Crystal & Symmetry & System & expt. & Functional & Remark & Result \\
\hline
SmTlS2 & R-3m, rhombohedral & - & a = 4.13, c = 22.25 Å (alpha-NaFeO2 type) & PBEsol & - & a-axis lattice constant 4.085 Å; unit-cell edge length c 21.55 Å; crystal density 6.700 g/cc; average nearest-neighbor distance ⟨dNN⟩ 2.877 Å; closest atom–atom distance 2.778 Å \\
NiSi2 & I4/mmm & Au substituting for Ni, under -0.75% of biaxial strain in the (001) plane, 12.5% Au & - & PBEsol & - & a-axis lattice constant 3.783 Å; unit-cell edge length c 5.661 Å; average distance from the impurity site to the 8 nearest atoms 2.498 Å; change in cell volume per atom 3.958 % \\
Hf3Se & I-4 & - & - & PBEsol & - & a-axis lattice constant 10.85 Å; unit-cell edge length c 5.282 Å; crystal density 13.13 g/cc; average nearest-neighbor distance ⟨dNN⟩ 2.709 Å; closest atom–atom distance 2.695 Å \\
Ti2NbZn & P4/mmm, tetragonal & - & - & r2SCAN & - & a-axis lattice constant 4.063 Å; unit-cell edge length c 3.940 Å \\
La3HfSb5 & P63/mcm & - & a = 9.577 Å (295 K, powder X-ray diffraction) & r2SCAN & - & a-axis lattice constant 9.663 Å; unit-cell edge length c 6.411 Å \\
FeCuGe4 & Fmmm, orthorhombic & - & - & r2SCAN & - & a-axis lattice constant 8.346 Å; cell length b 8.348 Å; unit-cell edge length c 10.07 Å \\
Nb14MoIn & P4/mmm, tetragonal & Ta(Nb) (site 2 of 5), substitution level 1/28 & - & r2SCAN & - & a-axis lattice constant 6.609 Å; unit-cell edge length c 6.611 Å; average distance from the impurity site to the 8 nearest atoms 2.923 Å; change in cell volume per atom -0.039 % \\
La3Y3ScSe8 & R-3m, rhombohedral & - & - & r2SCAN & - & a-axis lattice constant 8.240 Å; unit-cell edge length c 20.78 Å \\
RbK2BiI6 & R3, rhombohedral & - & - & r2SCAN & - & a-axis lattice constant 8.759 Å; unit-cell edge length c 22.67 Å \\
RbCrCl3 & P-1, triclinic & - & - & r2SCAN & not the ground state & a-axis lattice constant 6.345 Å; cell length b 7.013 Å; unit-cell edge length c 7.035 Å \\
Ru4Co7Ni & P3m1, trigonal & - & - & r2SCAN & - & a-axis lattice constant 2.597 Å; unit-cell edge length c 24.39 Å \\
URhGa & P-62m, hexagonal & Pb(Ga), 11.1% Pb doping & - & PBEsol & - & a-axis lattice constant 6.800 Å; unit-cell edge length c 4.061 Å; average distance from the impurity site to the 12 nearest atoms 3.018 Å; change in cell volume per atom 2.268 % \\